Simulation summary

DFT-r2SCAN predicts that Ir incorporated on the Cu sublattice in intermetallic AgCu [R-3m] (1 in 16) has a substitution energy E_sub of 0.51 eV.

DFT-PBEsol predicts that Sc₃NbO (scandium niobium oxide) [Pm-3m] has an average DOS within approximately ±0.4 eV of the Fermi level of 1.040 states/eV per atom.

DFT-HSE06 gives orthorhombic AgAlO₂ a calculated min. direct gap of 2.604 eV.

r2SCAN+SOC predicts that As incorporated on the Ir sublattice in L10 VIr [P4/mmm] (1 in 16) has an average DOS within approximately ±0.4 eV of the Fermi level of 0.941 states/eV per atom.

DFT-PBEsol predicts that a neutral Y antisite on the In site in intermetallic YNi₄In [F-43m] (24-atom cell) has an average DOS within approximately ±0.4 eV of the Fermi level of 0.764 states/eV per atom.

DFT-r2SCAN predicts that the (010) surface of LaTaN2O [P21/m] (3.9 Å film) has a calculated electronic band gap of 2.97 eV. Experimentally, bulk LaTaN2O (C2/m) has a band gap of 1.99 eV (powder, diffuse reflectance).

r2SCAN+SOC predicts that a neutral missing Ba atom (18-fold site) in intermetallic Ba₃Au₉Sn₂ [C2/m] (28-atom cell, from the pure elements) (remark: doubtful: it includes the strain energy of another functional's geometry) has a formation energy of 3.93 eV.

DFT-PBEsol gives Pt2GeBi [Pbcm] an E_f of -0.35 eV per atom.

optB86b-vdW gives MoBr4 [C2/m] a magnetic moment of 0.16 Bohr magnetons per atom.

DFT-r2SCAN gives Ag2ZnSiTe4 [I-42m] a lattice parameter a of 6.085 Å and a cell parameter along the c axis of 12.95 Å.

rVV10 gives Ge incorporated on the Se sublattice (site 4 of 4) in NbSe₂ (niobium selenide) [P-6m2] (1 in 24) a substitution energy E_sub of 2.37 eV.

PET-MAD-S 1.6 (machine-learned potential) predicts that SbVO₄ [I4₁/a] has a max. Γ phonon freq. (computed cell) of 753.7 cm⁻¹.